First-principles data

compound	space group	system	experimental value	method	remark	result
AgGa2LiS4	I-42m	+2.4% biaxial strain in (001), no Poisson relaxation	-	GW (G0W0 from r2SCAN)	-	computed electronic band gap 2.70 eV
montroydite (HgO)	Pnma	+3.38% shear strain between [100] and [001]	-	rVV10	-	lowest Γ-point phonon frequency excluding acoustic modes (imaginary reported as negative) 36.20 cm-1
CSi	Ama2	-	CSi (R3m): volume 10.36 Å³/atom (diffraction)	r2SCAN meta-GGA	-	volume per atom 11.2 Å^3/atom
AsBi3Ge2Hg2	C2	-	-	DFT-LDA	-	volume per atom 30.1 Å^3/atom
InGa3PSb3	P3m1	-	-	DFT (PBEsol)	-	lowest Γ-point phonon frequency excluding acoustic modes (imaginary reported as negative) 28.52 cm-1
L12 CrNi3	Pm-3m	+2% uniaxial strain along [001]	-	MEAM (force field)	-	volume per atom 11.2 Å^3/atom
ordered Sr0.25Ca0.75O	Pm-3m	-	-	HSE06 hybrid DFT	-	computed electronic band gap 5.02 eV
ε-InSe	P-6m2	strained +1.12% in shear between [1-100] and [0001]	unstrained InSe (P-6m2): band gap 1.31 eV (4 K, near-band-edge photoluminescence peak)	DD-RSH-CAM	-	computed lowest direct band-gap energy E_dir 1.502 eV
ordered In0.8Al0.2P0.8As0.2	Imm2	-	-	PET-OMAD-S (machine-learned potential)	without LO-TO splitting	ω_max(Γ) 401 cm-1
Ba2Ga4Te5Se3	Pm	-	-	r2SCAN meta-GGA	-	highest zone-center phonon frequency of the computed cell 260.5 cm-1; mixing energy relative to BaGa2Te4 and BaGa2Se4 in the Cccm structure 13.60 meV atom⁻¹
CaPd2Sb	R-3m	on the lattice of SrPd2Sb	-	r2SCAN meta-GGA	-	in-plane ρ0 × λ (⊥ c) 11.85 10⁻¹⁶ Ω m²; ρλ along the c-axis 76.38 10⁻¹⁶ Ω m²
Au3Pt	I4/mmm	-	-	r2SCAN meta-GGA	-	volume per atom 16.9 Å^3/atom
lucabindiite (As4ClKO6)	-	-	volume 17.68 Å³/atom (diffraction)	r2SCAN meta-GGA	-	volume per atom 17.8 Å^3/atom
Sr2SnO2SeS	Cm	+0.5% biaxial strain in the (100) plane	-	HSE06 hybrid DFT	-	computed lowest direct band-gap energy E_dir 3.078 eV
PbSnTeSe	P21/m	+2.4% shear strain between [100] and [010]	-	r2SCAN meta-GGA	-	average distance from each atom to its closest neighbor 3.046 Å; d_min(Pb–first shell) 3.119 Å; longest Pb–X distance (X = first-shell neighbor) 3.255 Å
Rb2TeO3	P321	+0.75% biaxial strain in the (0001) plane	-	HISS	without LO-TO splitting	ω_max(Γ) 824 cm-1
SSeW	C2/m	-	-	DFT-LDA	doubtful: it includes the strain energy of another functional's geometry	formation energy per atom -0.54 eV atom⁻¹
tetrataenite (FeNi)	-	-1.5% [100] uniaxial strain	unstrained Fe0.5Ni0.5 (alloy, Fm-3m): ordered moment 2.54 μB (single crystal, for Fe, 300 K, disordered, neutron scattering)	DFT-LDA	-	electronic DOS in a window of about ±0.2 eV centered on the Fermi energy 0.861 states/eV per atom; degree of spin polarisation around EF 3.02 %; maximum local spin moment 2.226 μB; strain-induced change in total energy 2.764 meV atom⁻¹; longitudinal stress in uniaxial tension (+) or compression (−) -5.772 GPa
cubic Al3Ti	-	-	-	DFT-LDA	-	electronic DOS in a window of about ±0.2 eV centered on the Fermi energy 0.582 states/eV per atom; average vF 5.132 10⁵ m/s
ordered Si0.25Ge0.75S	Cm	-	-	r2SCAN+D3(BJ)	-	computed electronic band gap 0.20 eV
InNZr2	P6_3/mmc	+0.75% [0001] uniaxial strain	-	HSE06 hybrid DFT	without LO-TO splitting	ω_max(Γ) 528 cm-1
Bi4O7	P-1	+1% isotropic strain within the (001) plane	unstrained Bi4O7 (P-1): band gap 1.82 eV (powder, UV-vis diffuse reflectance)	BLYP	-	computed lowest direct band-gap energy E_dir 1.436 eV
AgAsO4Sr	Cmcm	-	-	DFT (PBEsol)	-	static εr 10.4
GaY2Zn	Amm2	-	-	PET-MAD-S 1.6 (machine-learned potential)	without LO-TO splitting	ω_max(Γ) 188 cm-1
ordered Hf0.5Ti1.5SiC3	P3m1	-0.75% isotropic strain within the (0001) plane	-	r2SCAN meta-GGA	doubtful	static εr 21.7
BaSrNCl	R3m	-	-	DFT (PBEsol)	-	lowest Γ-point phonon frequency excluding acoustic modes (imaginary reported as negative) 80.67 cm-1; average κL at room temperature 1.987 W m⁻¹ K⁻¹; κph(300 K) perpendicular to the c axis 2.406 W m⁻¹ K⁻¹; c-axis κ_lat at room temperature 1.150 W m⁻¹ K⁻¹; average κL at room temperature (isotopically pure) 1.996 W m⁻¹ K⁻¹
Cu3MoTi4	P4/mmm	-	-	HSE06 hybrid DFT	-	net spin moment 0.39 μB/atom
AuSn2	Pnnm	+1.5% isotropic strain within the (010) plane	unstrained AuSn2 (Pbca): band gap 0 eV (a metal, no gap)	r2SCAN meta-GGA	-	computed electronic band gap 0.00 eV
LaCr2SiGeC	P4mm	-	-	LDA+SOC	-	net spin moment 0.19 μB/atom
Pt3Al	R-3m	-	Pt3Al (phase not stated): density 17.453 g/cm³ (X-ray)	r2SCAN meta-GGA	-	length of lattice vector a 5.502 Å; cell parameter along the c axis 6.733 Å; D_calc 17.28 g/cm³; average distance from each atom to its closest neighbor 2.750 Å; average distance from Al to its 12 nearest neighbors 2.750 Å
Sr3Ga3Ge2SbO14	P321	-	-	SOGGA	doubtful: it includes the strain energy of another functional's geometry	formation energy per atom -2.23 eV atom⁻¹
Cu3K3P2	R-3m	-	-	r2SCAN+D4	-	lowest Γ-point phonon frequency excluding acoustic modes (imaginary reported as negative) 83.68 cm-1; mean clamped-ion dielectric constant 6.896; long-wavelength refractive index n∞ averaged over polarisation directions 2.626